First-principles data

crystal & space group & case & functional & result & lab value \\
\hline
MgZn$_{2}$O$_{3}$ & R3m, No. 160 & - & r2SCAN & electron effective mass for density of states calculations 0.26 m_e; valence-band DOS effective mass 4.82 m_e; static relative permittivity 7.8 & - \\
GaAl$_{3}$N$_{4}$ & I$\bar{4}$2m, No. 121 & density: 18, kelvin: 300, masses: electron 0.8 hole 5.01 & the equilibrium of donors and electrons & E$_{CBM}$ − E$_{F}$ (T = 300 K) 0.17 eV; percentage of dopant charge neutralized by native defects 0.0 % & - \\
wurtzite zinc sulfide & P6$_{3}$mc, No. 186 & - & DD-RSH-CAM with spin-orbit coupling & calculated E$_{g}$^dir − E$_{g}$ (DD-RSH-CAM) 0.00 eV; inverse screening length 1.29 Å⁻¹ & - \\
aluminum nitride & - & - & r2SCAN & ΔH$_{f}$ -1.63 eV atom⁻¹ & formation enthalpy -318 kJ/mol (298.15 K) \\
rhombohedral cesium germanium iodide & - & - & r2SCAN & ΔH$_{f}$ -0.94 eV atom⁻¹ & - \\
cubic SrNbO$_{3}$ & - & - & r2SCAN & ΔH$_{f}$ -3.09 eV atom⁻¹ & - \\
In$_{3}$GaP$_{4}$ & P$\bar{4}$3m, No. 215 & start: r²SCAN & G0W0 from r2SCAN & G0W0-corrected r2SCAN minimum direct band gap 1.64 eV; energy difference between the lowest direct and fundamental quasiparticle gaps (G₀W₀, r²SCAN starting point) 0.00 eV & In0.75Ga0.25P (P63mc): band gap 1.6 eV (nanostructure, 10 K, photoluminescence assigned to band-to-band emission) \\
magnesium oxide & - & - & r2SCAN & ρ 3.60 g/cc; decomposition energy (negative if stable) -1570 meV atom⁻¹; cohesive energy E$_{c}$ 5.25 eV atom⁻¹ & density 3.58 g/cm³ (magnesia), cohesive energy 5.165 eV per atom (rocksalt (B1)) \\